First-principles data

According to PBE, NiFe (R-3m) has a mean atomic volume of 11.3 Å³ per atom. Experimentally, NiFe (P4/mmm) has a volume of 11.49 Å³/atom (diffraction).
According to AM05, the (100) surface of YRu2P2 (I4/mmm) (6.0 Å film) has a vacuum work function of 3.90 eV.